Computed values

We ran HSE06 on Y2MgF8 (C2/m) and found that its computed band gap is 9.57 eV.
We ran r2SCAN+U on Li2NiPdF6 (I4/mmm) and found that its volume is 13.9 Å³/atom.
When U2FeSi (No. 140) is calculated with r²SCAN, the volume is 18.5 Å³/atom.
We ran r2SCAN+rVV10 on CoAlSi (No. 216) and found that its net moment is 0.00 μB/atom.
We ran r²SCAN on ThGaAl (No. 187) and found that its density is 8.01 g/cm³, its energy above competing phases is -27 meV/atom, its cohesive energy is 4.77 eV/atom and its states at Fermi level is 0.18 per eV per atom.
We ran r²SCAN on PdPtCu2 (No. 225) and found that its net moment is 0.00 μB/atom.
We ran r2SCAN+U+rVV10 on Cs2NbVBr6 (No. 51) and found that its largest atomic moment is 2.53 μB, its magnetisation is 0.00 T and its lead of parallel spins over the best other order is -144 meV per magnetic atom.
When FeCrO3(PO4) (P1) (element: Li) is calculated with r2SCAN+U, the mean binding energy of Li in the voids is 3.96 eV per atom, the mean voltage on filling with Li is 3.96 V, the swelling on filling with Li is -3.8 %, the Li atoms taken up per formula unit is 1 and the energy above rivals once filled with Li is 41 meV per atom.
We ran PBEsol against the same structure on Ca2PtAu (No. 225) (compare: structure) and found that its energy in PBEsol above the lower structure in its try's report is 29 meV per atom.
We ran r2SCAN+U on LiCoGeO4 (No. 91) and found that its energy of formation is -1.85 eV/atom.
We ran HSE06 on Sr3Mg4Zn2N6 (P-3m1) and found that its computed least direct gap is 2.25 eV.
When Lu3Pt5Si (No. 189) is calculated with PBE, the energy of formation is -1.17 eV/atom.
We ran HSEsol on KAgS (No. 129) and found that its computed least direct gap is 1.63 eV, its density is 4.34 g/cm³ and its energy above competing phases is 34 meV/atom.
When BaMnSbF (P4/nmm) is calculated with PBE, the largest atomic moment is 3.78 μB, the magnetisation is 0.00 T and the lead of parallel spins over the best other order is -380 meV per magnetic atom. Measurements on BaMnSbF (P4/nmm) find an ordered moment of 3.66 μB (tetragonal ZrCuSiAs-type, for Mn, 4 K, neutron powder diffraction).
We ran rev-vdW-DF2 on Ti2PtH2 (No. 139) and found that its net moment is 0.00 μB/atom.
When C15 CaNi2 (No. 227) (compare: unasked) is calculated with PBEsol, the volume in PBEsol is 14.70 Å³ per atom, the formation energy in PBEsol is -0.179 eV per atom and the largest moment on an atom in PBEsol is 0.00 μB.
When Ni2UO6 (No. 149) is calculated with r2SCAN+rVV10, the net moment is 0.22 μB/atom.
When CsHAs2O6 (No. 82) is calculated with r²SCAN, the energy of formation is -1.37 eV/atom.
We ran r2SCAN+U on Ba4Cu3FeO8 (No. 131) and found that its largest atomic moment is 3.87 μB, its magnetisation is 0.00 T and its lead of parallel spins over the best other order is -156 meV per magnetic atom.
We ran r²SCAN on GdB2 (P6/mmm) and found that its computed band gap is 0.00 eV.
We ran HSE06 on Ba2HfO4 (No. 139) and found that its computed band gap is 4.86 eV.
We ran HSE06 on RaCd2As2 (No. 139) and found that its computed band gap is 0.60 eV.
When Th2N2Te (No. 139) is calculated with PBE, the net moment is 0.00 μB/atom.
We ran r2SCAN+rVV10 on LuWN3 (No. 19) and found that its energy of formation is -1.23 eV/atom.
When Rb2CuFeF6 (No. 139) is calculated with r2SCAN+U, the volume is 14.6 Å³/atom.
We ran r2SCANh on TaNbO2N2 (P-1) and found that its computed band gap is 2.80 eV.
We ran r²SCAN on HfHg (No. 221) and found that its density is 15.16 g/cm³, its energy above competing phases is 86 meV/atom, its cohesive energy is 3.45 eV/atom and its states at Fermi level is 0.12 per eV per atom.
We ran PBE on Ac2O2Se (Amm2) and found that its density is 7.63 g/cm³, its energy above competing phases is 16 meV/atom and its cohesive energy is 6.27 eV/atom.
When TlInF4 (No. 63) is calculated with HSE06, the volume is 19.0 Å³/atom.
When Ni4MnO5 (No. 194) is calculated with r2SCAN+U, the net moment is 0.00 μB/atom.
When Li4(HF2)F3 (No. 187) is calculated with PBE, the density is 2.42 g/cm³, the energy above competing phases is 19 meV/atom and the cohesive energy is 4.13 eV/atom.
We ran r²SCAN on Rb2Bi2ZrSe6 (P-31m) and found that its electronic permittivity by r2SCAN is 7.99.